Simulation summary

Crystal  Space group  Case  Theory  Remark  Result  measured
SrZrSi2O7  P21/c  -  PBE0  -  formation energy from the elements -3.2 eV atom⁻¹  -
Ag3AsSe4  I-42m  -  r2SCAN meta-GGA  -  mean atomic volume 26 A^3/atom  -
YTlTe2  R-3m  (10-17) face  r2SCAN+rVV10  -  surface energy 0.4 J m-2  -
Ga3RuLa  Pm-3m  -  r2SCAN+rVV10  -  density ρ 7.94 g/cc; cohesive energy per atom 4.58 eV atom⁻¹; total DOS at the Fermi energy 0.522 per eV per atom  -
PtGeTe  P213  (100) face  the study of adsorption in HSE06+D4 (starting from r2SCAN+rVV10's structures)  -  energy of adsorption of hydrogen from D4-corrected HSE06 -0.27 eV  -
NbCu3Te4  I-42m  -  r2SCAN+rVV10  -  density ρ 6.20 g/cc; decomposition energy ΔE_d (compound minus competing phases) 221 meV atom⁻¹; cohesive energy per atom 3.76 eV atom⁻¹  -
MAX-phase GaTi2C  -  isolated Ge impurity  r2SCAN meta-GGA  -  enthalpy of solution of Ge substituting for C 2.08 eV; solution energy of Ge on the C site at saturation 3.29 eV; volume change per Ge atom substituting for C 14.2 Å3  -
TiPt5Si  P4/mmm  -  r2SCAN meta-GGA  -  formation energy from the elements -0.9 eV atom⁻¹  -
ZnGa  Cmcm  interstitial H  r2SCAN meta-GGA  -  binding energy (BE) of one additional H atom -0.79 eV; ΔV on adding one H atom 7.1 Å3; net cell magnetic moment change ΔM for one added H atom 0.00 Bohr magnetons  -
Ni6NdGe4  P-6m2  nickel interstitial  r2SCAN meta-GGA  4f moments left out  binding energy (BE) of one additional Ni atom -2.03 eV; ΔV on adding one Ni atom 13.8 Å3; net cell magnetic moment change ΔM for one added Ni atom 0.00 Bohr magnetons  -
Al7W12MoO48  P1  -  r2SCAN meta-GGA  -  K_0 44 GPa  -
Al2RhMn  P4/mmm  -  r2SCAN+rVV10  -  largest site-resolved magnetic moment 2.84 Bohr magnetons; spontaneous magnetization 0.56 T; abs(P(E_F)) 13 %; E(lowest non-FM order) − E(FM) 26 meV per magnetic atom  -
Mo4Y2O15  P21/c  calcium on the yttrium site  the study of a defect (r2SCAN, against HSE06's band edges, with one trapped carrier's self-interaction removed)  -  ΔE_f of the defect at midgap under optimal growth conditions for its formation 1.25 eV  -
SrLiN  P42/mmc  -  r2SCAN meta-GGA  -  formation energy from the elements -0.6 eV atom⁻¹  -
fcc Sc  -  -  r2SCAN+rVV10  -  density ρ 2.95 g/cc; cohesive energy per atom 4.14 eV atom⁻¹; total DOS at the Fermi energy 0.964 per eV per atom  Sc (P63/mmc): cohesive energy = 376 kJ/mol (sublimation enthalpy); Sc (hex, P63/mmc): density = 2.99 g/cm³
BaBe2Si2O7  Pmn21  -  an estimate of Ce³⁺'s light (r2SCAN+U ΔSCF and a learned potential's force constants, scaled to measurement)  -  estimated photon energy of 5d → 4f emission from trivalent cerium 4.26 eV  -
Ga24PtB7N32  P1  -  r2SCAN meta-GGA  -  mean atomic volume 10 A^3/atom  -
delafossite GaCuO2  -  -  HSE06 hybrid DFT  -  formation energy from the elements -1.4 eV atom⁻¹  -
NiTiY  P4/nmm  antimony interstitial  r2SCAN meta-GGA  -  net cell magnetic moment change ΔM for one added Sb atom 0.00 Bohr magnetons  -
Nb4Cu12Te15Se  R3m  -  HSEsol  -  calculated E_gap 1.5 eV  -
Ca8La8Co7PdNb8O48  P1  -  HSE06 hybrid DFT  -  mean atomic volume 12 A^3/atom  -
Sr2B2O5  P21/c  -  GLLB-SC  -  calculated E_g,dir − E_g (GLLB-SC) 0.00 eV  -
AgCu2AsTe4  I-42m  -  HSE06 hybrid DFT  -  calculated minimum direct band gap 0.30 eV; calculated energy gap including spin-orbit interaction 0.07 eV; density ρ 6.04 g/cc; decomposition energy ΔE_d (compound minus competing phases) -1 meV atom⁻¹  -
Li3CrV2O6  C2/m  -  HSE06 hybrid DFT  -  calculated minimum direct band gap 2.91 eV  -
TiCu6Y18Si5S42  R3  (0001) face  r2SCAN meta-GGA  may be polar  surface energy 0.9 J m-2  -
Ba4Zn3Al  Pmm2  -  r2SCAN meta-GGA  -  net magnetization 0.0 Bohr magnetons per atom  -
ZnSr3Ba4  P4/mmm  -  r2SCAN+rVV10  -  largest site-resolved magnetic moment 0.14 Bohr magnetons; spontaneous magnetization 0.01 T; abs(P(E_F)) 0.00 %; E(lowest non-FM order) − E(FM) 190 meV per magnetic atom  -
Ag7La8LiO16  P-1  -  r2SCANh  -  calculated E_gap 4.1 eV  -
SiS2  P42/nmc  -  HSE06+D3  -  mean atomic volume 20 A^3/atom  SiS2 (I-42d): volume = 21.34 Å³/atom (diffraction)
hexagonal LiZnSb  P63mc  -  r2SCAN meta-GGA  -  modulus of rigidity 32 GPa; Young's modulus E 78 GPa  -
β-ZrSi  -  (111) face  RPBE  -  RPBE adsorption energy of H -0.20 eV; RPBE adsorption energy of Cl -1.39 eV; RPBE adsorption energy of H relative to that of Cl 1.20 eV  -
InZnAgSe3  Cm  -  r2SCAN+rVV10  -  modulus of rigidity 17 GPa; Young's modulus E 46 GPa  -